Simulation summary

formula; symmetry; system; functional; remark; calculated E_gap [eV]; experimental value
monoclinic Cu2PdSn; P2_1/m; ε_biax = -0.5% in the (001) plane; r²SCAN; -; 0.00; -
cubic vacancy-ordered double perovskite rubidium hexaiodotellurate; -; -; GLLB-SC; -; 2.29; Rb2TeI6 (P4/mnc): optical gap 1.46 eV (300 K, diffuse reflectance)
monoclinic PdNi3Ge2Si2; Pm; ε_biax = -1.5% in the (010) plane; GGA-PBE; -; 0.00; -
MoS2; -; sheet, +1.6% biaxial strain in its plane; HSE; -; 1.99; -
rhombohedral Mg2SSe; R3m; -; HSE06@PBE; -; 3.55; -
rhombohedral calcium stannate (CaSnO3); R3m; -; GW (G0W0 from PBE); -; 3.57; CaSnO3 (Pnma): band gap 4.4 eV (powder, diffuse reflectance)
trigonal AlB2N2P; P3m1; -; PBE0; -; 2.32; -
trigonal Ge2Ga2Te5; P-3m1; -; HSE03; -; 0.00; -
monoclinic HfSnSe2Te2; Pm; -; rev-vdW-DF2; -; 0.00; -
tetragonal NbZrO4; P-4m2; ε_biax = -0.5% in the (110) plane; GGA-PBEsol; -; 0.00; -
cubic MgCdGa4O8; F-43m; -; HSE06@PBE; -; 3.63; -
Hf2Ti2S4TeSe3; -; 2D form, -1.5% uniaxial strain along the shortest lattice vector; revPBE; doubtful: the gap is so narrow that the bands may be crossed or inverted; 0.02; -